When a substitutional F impurity at the O site (F(O)) (site 3 of 4) in SrCaIr3O8 in R3m, rhombohedral (1-in-16 replacement) is calculated with SevenNet-l3i5 (machine-learned potential), the substitution energy E_sub is -0.8 eV.

We ran PBE on CoRuAl2 in Fm-3m (remark: doubtful) and found that its density of states N(E) averaged over approximately EF ± 0.4 eV is 0.504 states/eV per atom.

We ran PBEsol on a 2D form of CoCl2 (cobalt(II) chloride) and found that its largest atomic spin magnetic moment is 2.431 Bohr magnetons.

We ran rev-vdW-DF2 on a substitutional P impurity at the Te site (P(Te)) (site 1 of 5) in Mo4S3Te5 in P3m1, trigonal (1-in-15 replacement) and found that its substitution energy E_sub is 0.1 eV.

We ran r2SCAN on face-centered cubic gold and found that its compression modulus is 155 GPa. When it is measured, the bulk modulus is 173.5 GPa (single crystal, from literature single-crystal elastic constants).

We ran LDA on a substitutional Bi impurity at the Te site (Bi(Te)) (next to 3 Cd and 1 Mn) in Cd3MnTe4 in Pmm2, orthorhombic (1-in-16 replacement) and found that its net spin magnetisation per cell is 1 Bohr magnetons and its largest atomic spin magnetic moment is 4.633 Bohr magnetons.

We ran HSE03 on La2NiS4 in I4/mmm and found that its largest atomic spin magnetic moment is 0.641 Bohr magnetons.

We ran PBEsol on the (11-20) surface of Ge3C in P63mc (9.1 Å film) and found that its ionization energy is 4.3 eV.

When a neutral Hf-on-Zr antisite in HfZrO4 in Pmn21 (24-atom cell) is calculated with r2SCAN, the calculated largest Eg near the Fermi energy is 4.276 eV and the calculated energy of the lowest unoccupied state relative to the highest occupied state is 4.276 eV.

When a substitutional Ga impurity at the Si site (Ga(Si)) in orthorhombic platinum silicide (1-in-16 replacement) is calculated with PBEsol, the density of states N(E) averaged over approximately EF ± 0.4 eV is 0.242 states/eV per atom.

When YInN2 (110) in P4/mmm, tetragonal (4.8 Å thin film) is calculated with r2SCAN, the work function Φ is 3.7 eV.

We ran MACE-MPA-0 (machine-learned potential) on Ta2NbCN2 in Amm2, orthorhombic and found that its formation energy from the elements is -0.7 eV/atom.

When PbSnSTe (11-20) in R3m, rhombohedral (6.5 Å thin film) is calculated with PBEsol, the average nearest-neighbor distance ⟨dNN⟩ is 2.718 angstrom, the extent of the slab's atomic coordinates along the surface normal is 4.551 angstrom and the minimum atomic pair distance r_min is 2.431 angstrom.

When LiBaGaP2 (100) in I-4m2, tetragonal (4.0 Å thin film) is calculated with PBEsol, the E_vac − E_CBM is 2.7 eV.

We ran HSE06@PBE on the neutral O vacancy (V(O)) (site 3 of 4) in Sn2GeSiO8 in Cmm2, orthorhombic (calculated in a cell of 24 atoms) and found that its calculated largest Eg near the Fermi energy is 3.095 eV and its calculated energy of the lowest unoccupied state relative to the highest occupied state is 3.095 eV.

We ran PBE+D3(BJ) on Al2PSb (11-20) in P3m1, trigonal (4.1 Å thin film) and found that its ionization energy is 5.5 eV.